Simulation summary

crystal	space group	system	functional	remark	result	measured
monoclinic zirconium(IV) molybdate	C2/c, monoclinic	uniaxial [100] strain of +2%	evGW@r2SCAN	-	computed bandgap energy 5.18 eV	-
LaY3O6	R3	-	r2SCAN+D3(BJ)-ATM	-	static dielectric constant ε<sub>0</sub> 16.9	-
PtCu<sub>5</sub>	P-62m, hexagonal	-	PET-OMat-S (machine-learned potential)	-	elastic stiffness c44 38.66 GPa; Poisson's ratio (Voigt–Reuss–Hill average) 0.365; v<sub>L</sub> (polycrystal) 4.404 km/s; transverse acoustic velocity v<sub>T</sub> in polycrystalline form 2.031 km/s; Debye characteristic temperature from elastic data 292.7 K	-
TiNi<sub>2</sub>Si	P6<sub>3</sub>/mmc, hexagonal	-	AM05	-	computed bandgap energy 0.00 eV	-
Al5P2As2Sb	R3m	at 1.5 GPa	PBE0	-	computed minimum direct band gap 2.232 eV	-
gallium orthoniobate	C2/m, monoclinic	-1.5% (001) biaxial strain	r²SCAN	-	lattice constant a 12.30 Å; unit cell dimension b 3.738 Å; unit-cell edge length c 6.691 Å; crystallographic density D<sub>x</sub> 5.134 g/cm³; average distance from each atom to its closest neighbor 1.870 Å; shortest center-to-vertex distance in the O coordination polyhedron 1.795 Å	GaNbO4 (C2/m): a = 12.66, b = 3.792, c = 6.615 Å (diffraction, on the paper's own axes)
CuMoO4-III	P-1	-4.5% biaxial strain in the (010) plane, other dimensions held	r²SCAN	not the ground state	lowest Γ-point phonon frequency excluding acoustic modes (imaginary reported as negative) 123.6 cm^-1	-
YbLu<sub>3</sub>Co<sub>8</sub>	P-4m2, tetragonal	-	PBEsol+SOC	4f moments left out	magnetic moment 0.65 μB per atom	-
cesium tin tribromide	I4/mcm, tetragonal	-	HISS	-	volume 39.1 Å³ per atom	-
ZnLa<sub>2</sub>	C2/c, monoclinic	in the unit cell of MgLa<sub>2</sub>	GGA-PBEsol	-	average distance from each atom to its closest neighbor 3.098 Å; average of the 12 shortest interatomic distances from the Zn site 3.489 Å	-
CsNaSe	P-6m2	-	vdW-DF-cx	-	lowest Γ-point phonon frequency excluding acoustic modes (imaginary reported as negative) 56.26 cm^-1	-
LaLuH4	P4/mmm	1 + 1 superlattice	GGA-PBEsol	-	DOS near E<sub>F</sub> (about ±0.4 eV) 0.269 states/eV per atom; Voigt–Reuss–Hill shear modulus 45.36 GPa; Young's modulus (Voigt–Reuss–Hill average) 114.3 GPa; direction-averaged ω<sub>p</sub> 3.976 eV; free-carrier plasma energy in the ab plane 3.979 eV; c-axis Drude plasma frequency 3.969 eV	-